DFT results

compound; space group; system; method; calculated direct gap Eg,dir [eV]; observed
In2Si2O7; C2/m; +1.2% uniaxial strain along [100]; HSE06@PBE; 4.681; -
SnZn3O4; Cm; -; HSE06@PBE; 2.269; -
CsRbGe2I6; P4/mmm; -; HSE06@PBE; 0.688; -
CdTeMoO6; -; 2D sheet, +0.5% biaxial strain in its plane; LDA; 3.349; -
WMoTe4; P-6m2; -; GW (G0W0 from LDA); 1.334; -
Mg2SnSiO6; R3; +3.6% uniaxial strain along [0001], other dimensions held; HSEsol; 4.916; -
InGaN2; P3m1; at 6 GPa; GLLB-SC; 1.059; In0.5Ga0.5N (alloy, wurtzite, P63mc): band gap 1.75 eV (film, 295 K, optical absorption)
1T-SnSe2; -; -2% uniaxial strain along [1-100]; rev-vdW-DF2; 0.606; unstrained SnSe2 (CdI2 type, P-3m1): smallest direct gap 1.97 eV (single crystal, 77 K, allowed direct transitions, optical absorption edge)
In3AlN4; R3m; +1.6% biaxial strain in the (0001) plane, other dimensions held; SCAN; 0.224; -
SnO; Cmc21; -; HSE06@PBE; 2.291; SnO (P4/nmm): smallest direct gap 2.27 eV
InGaAl2O6; R3; -3.6% biaxial strain in the (10-10) plane; HSE06@PBE; 5.295; -
InGa2P3; P3m1; -1.2% biaxial strain in the (11-20) plane; GW (G0W0 from LDA); 1.425; -
diamond cubic Si; Fd-3m; -; WC; 2.523; smallest direct gap 3.4 eV (300 K)
BaMg2P2; P-3m1; -; PBE+D3(BJ); 1.884; -
Al2SiO5; C2/c; -; HSE06@PBE; 7.791; Al2SiO5 (Pnma): band gap 9.1 eV (single crystal, XPS valence edge plus core-level electron energy loss onset)
WMoS2Se2; P-6m2; -; PBE+D3(BJ); 0.696; WMoS2Se2 (alloy, P63/mmc): optical gap 1.74 eV (nanostructure, UV-Vis absorbance)